| Formula | Symmetry | Functional | Result | experiment |
|---|---|---|---|---|
| tetragonal CdMoTeO6 | P-42_1m | HSE06, corrected for spin-orbit coupling | computed least direct gap 4.63 eV | band gap = 3.59 eV (tetragonal) |
| wurtzite-derived ZnSiN2 | - | vdW-DF2 | computed least direct gap 3.29 eV | - |
| pyrite-type PtAs2 | - | DFT-r2SCAN | energy of formation -0.59 eV per atom | formation enthalpy = -176 kJ/mol (give or take 0.051, at 298 K, from decomposition pressures by torsion effusion) |
| cubic Laves phase HfV2 | - | DFT-r2SCAN | volume 16.8 Å³ per atom | volume = 16.87 Å³/atom (diffraction) |